Simulation summary

[r2SCAN meta-GGA] lead(IV) oxide (Pnma), Ti incorporated on the Pb sublattice, 1 out of 8: lattice parameter a = 8.007 angstrom, unit cell dimension b = 3.484 angstrom, c lattice constant = 5.591 angstrom, average bond length at the dopant site (7 nearest neighbors) = 2.107 angstrom, relative variation of the volume per atom = -2.548 %
[r2SCAN meta-GGA] Ge7SSe3Te3 (Cm), As incorporated on the Te sublattice (site 2 of 3), 1 out of 12: lattice parameter a = 7.733 angstrom, unit cell dimension b = 3.975 angstrom, c lattice constant = 23.09 angstrom, average bond length at the dopant site (6 nearest neighbors) = 2.845 angstrom, relative variation of the volume per atom = -1.230 %
[r2SCAN meta-GGA] zinc(II) selenide (Pmmn), (1 0 0) slab, 6.0 Å slab: electron affinity χ = 3.76 eV [measured: ZnSe (F-43m): electron affinity = 4.09 eV (approximate value)]
[PBEsol+D3(BJ)] Mg2HgZnS4 (P3m1), (11-20) slab, 6.0 Å slab: IP = 5.94 eV
[DFT (PBEsol)] Pb3CdS4 (Imm2), (1 0 0) slab, 6.1 Å slab: IP = 4.79 eV
[DFT-LDA] HgZn3SSe3 (Cm), (010) surface, 6.0 Å film: electron affinity χ = 4.41 eV
[TPSS] germanium monoselenide (R-3m), two-dimensional (2D) nanosheet, N = 2 layers: electron affinity χ = 3.95 eV [measured: GeSe (Pnma): electron affinity = 4.27 eV (ionisation energy less the band gap)]
[r2SCAN meta-GGA] Hg4SSe3 (P3m1), P incorporated on the S sublattice, 1 out of 4: substitutional energy = 1.23 eV
[rMS-RPBEl] TaW3S2Se6 (P3m1), Bi incorporated on the S sublattice (site 2 of 2), 1 out of 6: DOS near E_F (about ±0.4 eV) = 0.328 states/eV per atom
[WC] A15 trichromium silicide: DOS near E_F (about ±0.4 eV) = 0.686 states/eV per atom
[r2SCAN meta-GGA] magnesium silicide (P4/nmm), (1 0 0) slab, 6.2 Å slab (remark: doubtful): DOS near E_F (about ±0.2 eV) = 0.574 states/eV per atom
[MACE-MPA-0 (machine-learned potential)] ScZrRuCo (P4mm): compression modulus = 141 GPa